phonons alone in PBEsol, at 300 K run on SrPd2Ag3 (space group Cmmm) finished: mean free path of electrons at 300 K = 23.8 nm
phonons alone in PBEsol, at 300 K run on LiPd4InSi (space group P4/mmm) finished: mean free path of electrons at 300 K = 24.1 nm
linear response in PBEsol run on Cs3Ga8Sn (space group I-4m2) finished: electron-phonon coupling λ = 0.86
PBEsol, quasi-harmonic to first order run on anatase TiO2 (space group I41/amd) finished: mean linear thermal expansion at 300 K by PBEsol = 5.8 10⁻⁶/K, mean linear thermal expansion from 300 to 1000 K by PBEsol = 7.3 10⁻⁶/K, mean Grüneisen parameter at 300 K by PBEsol = 1.14, thermal pressure coefficient at 300 K by PBEsol = 3.11 MPa/K, thermal expansion along a at 300 K by PBEsol = 6.8 10⁻⁶/K, thermal expansion along b at 300 K by PBEsol = 6.8 10⁻⁶/K; vs lab value: linear thermal expansion coefficient = 10.2 10⁻⁶/K (anatase, polycrystal), linear thermal expansion coefficient = 4.469 10⁻⁶/K (in the basal plane, 298.15 K, synchrotron powder X-ray diffraction); TiO2 (rutile, P42/mnm): Grüneisen parameter = 1.72 (298 K, thermal, from Hill average bulk modulus, ultrasonic pulse)
r²SCAN, from the optical spectrum run on Mg2Ga (space group I41/amd) finished: plasma energy of the free electrons = 6.48 eV
r²SCAN's bands fitted to HSE06's (with spin-orbit coupling) run on NaScTe2 (space group R-3m), temperature: 600, bands: hse06, carriers: electrons, doping: 19 finished: band gap of the bands used, in HSE06 with spin-orbit coupling = 1.08 eV
r2SCAN run on FrUTaO6 (space group P4122) finished: bulk modulus = 98 GPa
r²SCAN+rVV10 run on NaBaP (space group P-62m) finished: lowest optical vibration at Γ = 70 cm⁻¹, highest vibration at Γ, with the longitudinal shift = 263 cm⁻¹, mean frequency of the polar vibrations = 158 cm⁻¹
r²SCAN+rVV10 run on HfSnTe4 (space group Pmn21) finished: volume = 33.8 Å³/atom
r2SCAN run on HoZnBiO (space group P4/nmm) (remark: 4f moments left out) finished: net moment = 0.00 μB/atom
PBEsol run on SrYAl2Si2 (space group P63/mmc) finished: logarithmic mean energy of the phonons that couple = 18.3 meV, product of λ and the phonons' mean square energy = 178 meV²
r²SCAN, for the best-conducting or the mean polarisation run on KCuTe2 (space group P4/nmm) finished: energy of the lowest plasmon for the best-conducting or the mean polarisation = 2.74 eV
r2SCAN run on SrPtSb (space group P-6m2) finished: least plasma energy over polarisations = 2.85 eV, share of sunlight that a flat surface absorbs = 51 %, plasmonic quality −ε1/ε2 at 633 nm = 0.42, reflectance at 633 nm = 50 %, transmittance of daylight through a film 10 nm thick = 59 %
G0W0 from r²SCAN run on CsNaH2 (space group P4/nmm), start: r²SCAN finished: least direct gap by G0W0 from r2SCAN = 5.49 eV, excess of the least direct gap over the band gap by G0W0 from r2SCAN = 0.24 eV
r2SCAN run on ScVN2 (space group P63/mmc) finished: net moment = 0.00 μB/atom
r2SCAN run on orthorhombic NiGe (space group Pnma) finished: share of sunlight that a flat surface absorbs = 44 %, plasmonic quality −ε1/ε2 at 633 nm = 0.00, reflectance at 633 nm = 57 %, transmittance of daylight through a film 10 nm thick = 21 %, contrast of the reflectance between polarisations at 633 nm = 12 points, ratio of the second-greatest to the greatest of the three principal plasma energies = 0.95
an optimally tuned hybrid with spin-orbit coupling run on Na3LuSb2F12 (space group P3) finished: theoretical band gap = 7.88 eV
r²SCAN+rVV10 run on KB3O5 (space group Cm) finished: net moment = 0.00 μB/atom
r2SCAN run on RbReO4 (space group I41/amd) finished: theoretical least direct gap = 4.81 eV
HSE06 with spin-orbit coupling run on α-HIO3 finished: excess of the least direct gap over the band gap with spin-orbit coupling in HSE06 = 0.09 eV, valley splitting of the valence edge in HSE06 = 40 meV
r²SCAN+rVV10 run on NbO2(ClO2) (space group C2) finished: density = 3.59 g/cm³, energy above competing phases = 222 meV/atom, cohesive energy = 4.79 eV/atom
PBEsol run on KPtP (space group P213) finished: phonon-limited resistivity at 300 K along the best direction = 36.67 μΩ cm, ratio of the highest to the lowest resistivity by direction = 1.00, phonon-limited resistivity at 77 K by Ziman's formula = 5.11 μΩ cm, rise of the phonon-limited resistivity with temperature at 300 K = 0.38 % per K, Drude lifetime of the electrons at 300 K = 19.0 fs, plasma energy in PBEsol = 2.65 eV
r²SCAN with the coupling to phonons run on α-YAl3 finished: Sommerfeld coefficient γ in r2SCAN = 3.83 mJ/(mol K²)
r2SCAN run on InGaSiO4 (space group P63), NSP calculation finished: energy of formation = -2.16 eV/atom
harmonic phonons (r²SCAN+U, with PBEsol+U's Born charges) run on LiZnCoF6 (space group P42nm) finished: lowest optical phonon at Γ (negative if imaginary) by r2SCAN+U = 66 cm⁻¹, highest phonon at Γ without the LO shift by r2SCAN+U = 568 cm⁻¹, lowest phonon among the waves that double the cell (negative if imaginary) by r2SCAN+U = 51 cm⁻¹, most imaginary phonon (negative, or 0 if there is none) by r2SCAN+U = 0 cm⁻¹, top of the phonon spectrum by r2SCAN+U = 586 cm⁻¹, mean phonon frequency by r2SCAN+U = 289 cm⁻¹
r²SCAN+D4 run on Bi2HgS4 (space group Fd-3m) finished: density = 6.59 g/cm³, energy above competing phases = 62 meV/atom; vs lab value: Bi2HgS4 (grumiplucite, C2/m): density = 7 g/cm³ (calculated from X-ray cell)
rev-vdW-DF2 run on GaIBr4Cl4 (space group P1) finished: volume = 32.6 Å³/atom
HSE06 run on LaGaN2 (space group I-42d) finished: theoretical least direct gap = 3.20 eV
r²SCAN+rVV10 with independent particles and HSE06's gap, where absorption reaches 1 per μm run on Ba2ThS6 (space group P42/nmc) (remark: by direct transitions alone, 0.37 eV above the indirect gap) finished: photon energy at which absorption reaches 1 per μm = 2.65 eV
r2SCAN run on LaMgNiAgIn2 (space group Cmcm) finished: root-mean-square Fermi velocity = 3.91 10⁵ m/s, ratio of the highest to the lowest plasma frequency = 1.49
the Wannier-Mott model (on r²SCAN's masses and permittivity) run on SrCaCdAs2 (space group Cmc21) finished: radius of the exciton by the Wannier-Mott model = 55.2 Å, binding energy of the exciton by the Wannier-Mott model = 0.014 eV
r2SCAN run on TmAg2SbS4 (space group P2) finished: density = 5.97 g/cm³, energy above competing phases = 43 meV/atom